Crystal, Space group, Case, lab value, Theory, Remark, Volume [Å³ per atom]
WC-type niobium nitride, -, +2% uniaxial strain along [11-20], unstrained NbN (P-6m2): volume 10.44 Å³/atom (diffraction), GGA-PBE, -, 11.1
2H-SiC, P63mc, at 5 GPa, SiC (P63mc) at ambient pressure: volume 10.34 Å³/atom (diffraction), SCAN, -, 10.1
Li-Ag-Pb compound Li2AgPb, F-43m, -, volume 18.61 Å³/atom (diffraction), PET-OMAD-S (machine-learned potential), -, 18.3
sulvanite-type Cu3NbTe4, -, -, -, GGA-PBE, -, 27.1
xenotime-type lutetium phosphate, -, -, volume 11.40 Å³/atom (diffraction), GGA-PBEsol, -, 11.5
B1 strontium sulfide, -, -, volume 27.27 Å³/atom (diffraction), GGA-PBE, -, 27.9
ZnTe, F-43m, -, volume 28.22 Å³/atom (diffraction), GGA-PBE, -, 29.5
ordered In0.5Al0.5P, P3m1, -1.5% biaxial strain in the (0001) plane, -, SCAN, -, 22.3
cubic aluminum antimonide, -, -, volume 28.86 Å³/atom (diffraction), PBEsol+D3, -, 29.2
calcium metasilicate, R-3c, -, CaSiO3 (P-1): volume 13.36 Å³/atom (diffraction), SevenNet-l3i5 (machine-learned potential), -, 14.3
boron nitride, F-43m, +2.4% uniaxial strain along [001], unstrained BN (F-43m): volume 5.91 Å³/atom (diffraction), non-SCC DFTB (tight binding), -, 6.5
γ-titanium aluminide, P4/mmm, at 4 GPa, -, LDA, -, 14.9
cubic lithium sulfide, -, +1.5% biaxial strain in the (110) plane, unstrained Li2S (Fm-3m): volume 15.62 Å³/atom (diffraction), GGA-PBEsol, doubtful, 15.4
potassium sulfide, Fm-3m, -, volume 33.65 Å³/atom (diffraction), GGA-PBEsol, -, 32.5
half-Heusler LiZnAs, F-43m, -, -, PBEsol+U, -, 16.8
antifluorite sodium telluride, -, at 4.5 GPa, Na2Te (Fm-3m) at ambient pressure: volume 32.42 Å³/atom (diffraction), LDA, -, 26.1